| crystal | space group | case | experiment | functional | theoretical min. direct gap [eV] |
|---|---|---|---|---|---|
| gamma-InSe | R3m | sheet, 3 layers | bulk InSe (rhombohedral, R3m): smallest direct gap = 1.35 eV | PBE+D3(BJ) | 0.838 |
| (010) K4HfCS6 surface | Imm2 | 5.7 Å thick film | - | HSE06@PBE | 3.035 |
| (110) zinc-blende SiGe surface | - | film thickness: 7.9 Å, termination: H | - | PBE0@PBE | 2.495 |
| (110) MgCdSe2 surface | I-42d | 12.7 Å thick film | - | DFT-r2SCAN | 2.442 |
| β-Ga2O3 | - | - | smallest direct gap = 4.76 eV (β, monoclinic) | HSE06@PBE | 3.696 |
| stishovite (SiO2) | P42/mnm | (110) surface, 6.0 Å film | bulk SiO2 (P42/mnm): optical gap = 8.75 eV (single crystal, 290 K, optical absorption threshold) | PBE+D3(BJ) | 4.085 |
| (110) cubic AlP surface | - | 9.7 Å thick film | bulk AlP (F-43m): smallest direct gap = 3.62 eV (experimental value from Madelung's handbook) | DFT-HSE06 | 2.020 |
| CdZnSSe | R3m | - | Cd0.5Zn0.5S0.5Se0.5 (wurtzite, P63mc): band gap = 2.45 eV (film, 300 K, optical transmission) | HSE06@PBE | 1.387 |
| brucite MgH2O2 | - | sheet, 1-layer | - | PBE0@PBE | 5.638 |
| Sb2Se2Te | R3m | sheet, 2-layer slab | - | DFT (LDA) | 0.437 |
| In2AlAs2Sb | Imm2 | - | - | DFT-HSE06 | 0.686 |
| (100) Ag3PS4 surface | Pmn2_1 | 3.8 Å thick film | bulk Ag3PS4 (Pmn21): band gap = 2.43 eV (powder, diffuse reflectance) | DFT-PBE | 1.634 |